Simulation summary

monoclinic Au3Cu4Rh (100) in C2/m, film thickness 6.0 Å / DFT-PBEsol / computed band gap 0.0 eV
LaAuZnAs2 in P3m1 / DFT (LDA) / density of states within about 0.4 eV of the Fermi level 0.132 states/eV per atom
orthorhombic Al10Nb3Ti3 in Cmmm, Hf_Nb (next to 12 Al), 1 of 6 replaced / DFT-PBEsol / substitution energy -0.2 eV
trigonal CN4NbW4 in P3m1 / DFT (r2SCAN) / lattice constant a 2.891 Å / lattice constant c 14.35 Å
rhombohedral Ba3NiO4 in R-3c, S_O (next to 6 Ba), 1 of 16 replaced / DFT (r2SCAN) / lattice constant a 7.977 Å / lattice constant c 16.74 Å / mean distance from the doped site to its 6 nearest neighbours 2.968 Å / change in volume per atom 4.284 %
rhombohedral CoIr2Ti4 (0001) in R-3m, film thickness 13.8 Å / r2SCAN+rVV10 / magnetic moment 0.2 μB per atom
tetragonal AuGaZn2 (110) in P4/mmm, film thickness 9.8 Å / r2SCAN+SOC / density of states within about 0.2 eV of the Fermi level 0.230 states/eV per atom
tetragonal Ca2MgPd4Sb3 in P-4m2, Cd_Ca, 1 of 8 replaced / PET-MAD-S 1.6 (machine-learned potential) / substitution energy 2.6 eV
monoclinic Ag2CuNiO4 in P2/m, Cu_i[0], 32 atoms per supercell / WC / density of states within about 0.4 eV of the Fermi level 0.579 states/eV per atom / spin polarisation near the Fermi level 8.99 % / net spin moment of the cell 1.627 μB / largest spin moment on one atom 0.254 μB
monoclinic AgCuF6 in C2 / SevenNet-l3i5 (machine-learned potential) / volume 13 Å³ per atom
montroydite (HgO) in Pnma, Se substituting for O, 1 in 16 / DFT (LDA) / computed widest gap near the Fermi level 1.043 eV / computed gap between filled and empty levels 1.043 eV; vs experiment: undoped HgO (montroydite, Pnma): band gap = 1.9 eV
tetragonal CuGaGeZr in P4/nmm / r2SCAN+SOC / density of states within about 0.4 eV of the Fermi level 0.463 states/eV per atom
Lu4S5O3 in Cm / MACE-MPA-0+D3(BJ) (machine-learned potential) / elastic Debye temperature 249.5 K
rhombohedral BaF6Rh in R-3m, S_F, 1 of 18 replaced / DFT (r2SCAN) / lattice constant a 7.739 Å / lattice constant c 7.255 Å / mean distance from the doped site to its nearest neighbour 2.088 Å / change in volume per atom 5.392 %
Cu4PdZn5, thin (110)-oriented layer, around 8 Å in thickness / DFT (r2SCAN) (remark: doubtful) / density of states within about 0.2 eV of the Fermi level 0.396 states/eV per atom
rhombohedral CdNi3O7 in R-3 / DFT (r2SCAN) / volume 11 Å³ per atom
rhombohedral Ir3Sc4 (0001) in R-3m, film thickness 7.3 Å / HSE12s / computed band gap 0.0 eV
hexagonal AlMg2Pd (0001) in P6_3/mmc, film thickness 8.6 Å / rev-vdW-DF2 / work function 3.1 eV
BiSb3Se2Te4 in Pm / HSE06+D3 / energy of mixing from Sb2SeTe2 and Bi2SeTe2 in the R-3m structure 1.895 meV/atom
TiTaGe in P-62m / optPBE-vdW / volume 17 Å³ per atom
hexagonal Ag5Pt (10-10) in P-62m, film thickness 8.5 Å / EAM (force field) / surface energy 1.1 J/m²
MgTiPd in P4/nmm, Ta substituting for Ti, 1 in 8 / r2SCAN+D3(BJ) / density of states within about 0.4 eV of the Fermi level 0.503 states/eV per atom
orthorhombic GeY (100) in Pnma, film thickness 7.9 Å / optB86b-vdW / work function 2.9 eV
tetragonal As2CaCo2 (100) in P4/nmm, film thickness 6.1 Å / DFT-PBEsol / density of states within about 0.2 eV of the Fermi level 0.792 states/eV per atom / largest spin moment on one atom 0.000 μB
orthorhombic AgF5MgZn in Cmc2_1 / DFT (LDA) / formation energy -2.6 eV per atom
tetragonal CuMg4Zn in I422 / DFT (r2SCAN) / volume 19 Å³ per atom
full-Heusler AlCo2Fe / DFT (LDA) / density of states within about 0.4 eV of the Fermi level 0.686 states/eV per atom / spin polarisation near the Fermi level -35.06 % / largest spin moment on one atom 2.604 μB; vs experiment: CoFe0.5Al0.5 (Pm-3m): ordered moment = 2.68 μB (film, 10 nm, for Fe, 300 K, XMCD sum rules)
tetragonal Na2O4PTl (100) in I-42m, film thickness 5.6 Å / r2SCAN+D3(BJ) / computed band gap 3.6 eV
cubic AgScZn2 (110) in F-43m, film thickness 6.8 Å / hybrid DFT (HSE06) / computed band gap 0.0 eV
tetragonal Al4Se2SiSn in I-4 / DFT-PBEsol / bulk modulus 56 GPa
Ag2HgSnS2Se2 in P1 / PET-OMAD-S (machine-learned potential) / volume 26 Å³ per atom
orthorhombic PdScY (001) in Pnma, film thickness 16.6 Å / DFT-PBEsol / density of states within about 0.2 eV of the Fermi level 1.216 states/eV per atom